Computed values

According to PBE+D3(BJ), the (100) surface of In<sub>2</sub>NAs in Pmn2<sub>1</sub> (7.8 Å thick film) has an electron affinity of 4.33 eV.
According to PBEsol, Si substituting for B in a sheet of BSb (1 in 16) has an electron affinity of 4.62 eV.
At the HSE06@PBE level, the (010) surface of ordered CdS<sub>0.5</sub>Se<sub>0.25</sub>Te<sub>0.25</sub> in Cm (4.3 Å thick film) shows an electron affinity of 3.40 eV.
According to revPBE, a sheet of orthorhombic GeS in Pnma (1 layer) has an electron affinity of 3.19 eV. When GeS (Pnma) is measured, the electron affinity is 4.11 eV (photoemission ionisation energy minus band gap).
At the LDA level, the (110) surface of CsCl-type TlI in Pm-3m (14.9 Å thick film) shows an electron affinity of 4.14 eV. As measured, TlI (Cmcm) has an electron affinity of 3 eV (p-type).
At the r2SCAN level, the (010) surface of YSc2InAlN5 in Imm2 (6.9 Å film) shows an electron affinity of 2.59 eV.
According to HSE06@PBE, a 2D form of ordered InSe<sub>0.75</sub>S<sub>0.25</sub> in C2/m (2-layer) has an electron affinity of 4.40 eV.
According to MS2, the (11-20) surface of ordered Si<sub>0.5</sub>Ge<sub>0.5</sub> in P3m1 (H-terminated 7.9 Å slab) has an electron affinity of 3.29 eV.
According to LDA, the (110) surface of BeTe (beryllium telluride) in F-43m (9.9 Å thick film) has an electron affinity of 3.93 eV.
At the r²SCAN+rVV10 level, the (010) surface of beta-NaFeO2-type InLiSe<sub>2</sub> (4.3 Å thick film) shows an electron affinity of 3.85 eV.
At the PBE level, a neutral W-on-S antisite in a sheet of WS2 (36-atom cell) (remark: doubtful) shows an electron affinity of 4.63 eV.
According to optB88-vdW, a 2D form of ordered InSe<sub>0.5</sub>S<sub>0.5</sub> in P6<sub>3</sub>mc (3-layer) (remark: doubtful) has an electron affinity of 5.37 eV.